crystal; space group; system; measured; method; remark; result
Mn2ZnS3; Immm; (001) surface, 10.7 Å film; -; GGA-PBEsol; not the ground state; surface energy per unit area 0.77 J m⁻²
TaNbMo2O11; R3m; isolated sheet, 1 layer; -; PBE+D3(BJ); -; "mean distance to the closest neighbouring atom 1.813 Å; thickness d from the bottommost to the topmost atom 9.184 Å; lattice constant a 5.690 Å"
alpha′-Ag3In; -; (111)-oriented surface, 7.3 Å film; -; r2SCAN+D4; -; work function Φ 4.42 eV
PdSe2; Pa-3; (001)-oriented surface, 12.2 Å film; -; LDA; -; "mean distance to the closest neighbouring atom 2.449 Å; z_max − z_min of the slab's atomic positions 10.75 Å; separation of the closest pair of atoms 2.397 Å"
Sr2CuO4; I4/mmm; (001)-oriented surface, 6.2 Å film; -; PBE+D3(BJ); doubtful; density of electronic states g(E) within roughly 0.2 eV on either side of the Fermi level 0.430 states/eV per atom
Pb4SnS5; C2/m; -; Pb0.8Sn0.2S (alloy, Pnma): band gap = 1.22 eV (295 K, diffuse reflectance); PBE0; doubtful: the step to a band edge, which was taken from another method's bands, may not hold here; calculated E_g 1.13 eV
Mg3ZnSe3S; P4/mmm; -; -; PW91; doubtful; density of electronic states g(E) within roughly 0.4 eV on either side of the Fermi level 0.050 states/eV per atom
ordered Sc0.5Ga0.25Al0.25N; P4/mmm; -; -; MACE-MPA-0 (machine-learned potential); -; min. optical phonon freq. at Γ (imag. as negative) 76.68 cm⁻¹
ordered Sc0.5Al0.5N; Cm; -; -; r²SCAN; -; "lattice constant a 10.04 Å; lattice parameter b 3.021 Å; lattice parameter c 8.684 Å"
As2S3; P-1; isolated sheet, 1 layer; -; PBE+D3(BJ); -; formation energy per atom -0.08 eV per atom
NbReSi4; C2/m; -; -; PET-OMat-S (machine-learned potential); -; average volume per atom 13.9 Å³/atom
HfO2; P42/nmc; N substituting for O, under +1% of biaxial strain in the (001) plane, 25% N; undoped HfO2 (phase not stated): band gap = 5.8 eV; HSE06@PBE; -; "calculated largest E_g near the Fermi energy 1.659 eV; calculated HOMO-LUMO gap 1.551 eV; total spin moment m_s of the cell 1 μB; maximum spin magnetic moment on a single atom 0.265 μB"
baddeleyite (ZrO2); -; (010)-oriented surface, 10.4 Å film; ZrO2 (phase not stated): electron affinity = 2.07 eV; LDA; doubtful: the cell's symmetry or starting geometry may have kept it from a lower structure; electron affinity (EA) 1.72 eV
Ta2NbVO10; Pm; -; -; PET-OMAD-S (machine-learned potential); -; average volume per atom 16.8 Å³/atom
MnP-type VAs; Pnma; (100)-oriented surface, 11.7 Å film; bulk VAs (Pnma): band gap = 0 eV (metallic, no gap); GGA-PBEsol; -; calculated E_g 0.00 eV
Y2H6P3F3; P321; neutral interstitial phosphorus, 42-atom cell; -; HSE06@PBE; -; "calculated largest E_g near the Fermi energy 2.202 eV; calculated HOMO-LUMO gap 1.349 eV; total spin moment m_s of the cell 1 μB; maximum spin magnetic moment on a single atom 0.190 μB"
CuAl3; P-3m1; neutral aluminum monovacancy (next to 12 Al), 36-atom cell; -; GGA-PBEsol; -; density of electronic states g(E) within roughly 0.4 eV on either side of the Fermi level 0.369 states/eV per atom
NbP; I41md; -; -; r²SCAN; -; average volume per atom 15.9 Å³/atom
orthorhombic PtSi; Pnma; (010)-oriented surface, 5.4 Å film; PtSi (Pnma): work function = 5.4 eV (300 K); GGA-PBEsol; -; work function Φ 4.86 eV
hcp Ru; P63/mmc; -; a = 2.7, c = 4.28 Å (hcp, 298 K), density = 12.2 g/cm³ (hcp, 293 K); GGA-PBE; -; "lattice constant a 2.719 Å; lattice parameter c 4.294 Å; theoretical density 12.21 g/cm^3; mean distance to the closest neighbouring atom 2.660 Å; separation of the closest pair of atoms 2.660 Å"
ordered MoTe1.5S0.5; Cm; -; -; r2SCAN+rVV10; -; average volume per atom 23.9 Å³/atom
Ge7C; C2/m; neutral interstitial carbon, 32-atom cell, C-rich; -; r2SCAN+rVV10; doubtful: it includes the strain energy of another functional's geometry; formation enthalpy 2.89 eV
Ag7Cu6Al; Pm; neutral Cu vacancy (site 6 of 6), 28-atom cell, from the pure elements; -; GGA-PBEsol; -; formation enthalpy 0.78 eV
ordered In0.5Al0.5As; Cm; -; -; r²SCAN; -; conduction-band effective mass 0.09 mₑ